hybrid DFT (HSE06) gives MgVO4H2 in P21/c a calculated direct gap Eg^dir of 2.84 eV.
DFT (r2SCAN) predicts that SrY2Al2O7 in I4/mmm has a magnetization M of 0.00 μB/atom.
DFT-PBE predicts that ZnIn2Se4 in I-4 has a magnetization M of 0.00 μB/atom.
DFT (r2SCAN) predicts that Mg2VO3 in C2/m has a density of 4.31 g/cm³, an energy relative to competing phases of 10 meV/atom and a cohesive energy per atom of 5.49 eV per atom.
DFT (r2SCAN) gives PbHgO2 in C2/c (without spin polarization) a volume of 18.8 Å3/atom.
r²SCAN+rVV10 gives NaCrSi2O6 pyroxene a volume of 10.4 Å3/atom. In experiments on NaCrSi2O6 (C2/c), the volume is 10.50 Å³/atom (297 K, diffraction).
DFT-PBE predicts that BaAuP in I41md has an enthalpy of formation of -0.89 eV per atom.
PBE+U predicts that Tl2NiMnCl6 in P4/mmm has a largest local moment of 4.44 μB, a Js of 0.00 T and an energy by which FM order is favored over the best competing order of -60 meV per magnetic atom.
r²SCAN+rVV10 gives PdPtI4 in C2/c a density of 7.04 g/cm³, an energy relative to competing phases of 28 meV/atom and a cohesive energy per atom of 2.92 eV per atom.
diffusion Monte Carlo on cohesion (with LDA's fixed nodes, against r²SCAN) predicts that La2Al3I12Br3 in R32 has a diffusion Monte Carlo correction to the cohesive energy of 0.11 eV per atom.
DFT (r2SCAN) predicts that HfAs2O6F2 in P-3 has an enthalpy of formation of -2.23 eV per atom.
DFT (r2SCAN) gives ScAg2Al in Fm-3m a shear modulus of 33 GPa and a tensile modulus of 89 GPa.
r²SCANh predicts that Rb2Pt3Te4 in Fddd has a band gap calculated with the r2SCANh hybrid functional of 1.54 eV.
HSEsol predicts that Mg3ZnSe4 in Pm has a calculated direct gap Eg^dir of 3.13 eV, a density of 3.77 g/cm³ and an energy relative to competing phases of 30 meV/atom.
DD-r²SCANH with spin-orbit coupling predicts that Rb2NiCl6 in P-3m1 has an offset of the lowest direct gap above the band gap computed with DD-r²SCANH of 0.07 eV.
DFT (r2SCAN) predicts that Er2Re2BeSi3 in Cmcm has an enthalpy of formation of -0.24 eV per atom.
DFT (r2SCAN) predicts that WReP in Pnma has an enthalpy of formation of -0.11 eV per atom.
hybrid DFT (HSE06) predicts that RbBaTaO4 in P21/m has a calculated energy band gap of 5.09 eV.
hybrid DFT (HSE06) predicts that Pd3S4Cl2 in C2/m has a calculated energy band gap of 1.49 eV.
PBE+U gives VO in P63/mmc a largest local moment of 2.14 μB, a Js of 0.00 T and an energy by which FM order is favored over the best competing order of -437 meV per magnetic atom.
HSE06+D3 predicts that As2O3 in I-43d has a calculated direct gap Eg^dir of 4.63 eV, a density of 4.15 g/cm³ and an energy relative to competing phases of 97 meV/atom. Measurements on As2O3 (monoclinic, P21/c) find a band gap of 4.0 eV. Measurements on As2O3 (phase not stated) find a density of 3.865 g/cm³ (289 K, specific gravity 60/60 F).
DFT (r2SCAN) predicts that LaBiIrO6 in P-1 has an energy of antiparallel relative to parallel spins with identical cell and atomic positions of -195.7 meV per magnetic atom, a change in ferromagnetic stabilization energy per 1% increase in volume of -2.52 meV per magnetic atom, a volume expansion with ferromagnetically aligned spins relative to antiferromagnetically aligned spins of -0.31 % and a FM/AFM ratio of local magnetic moment magnitudes of 0.83.
DFT (r2SCAN) gives CsZnIrF6 in Imma a density of 5.85 g/cm³, an energy relative to competing phases of 26 meV/atom and a cohesive energy per atom of 3.91 eV per atom.
DFT (r2SCAN) gives ZrPdP in P63/mmc an enthalpy of formation of -1.04 eV per atom.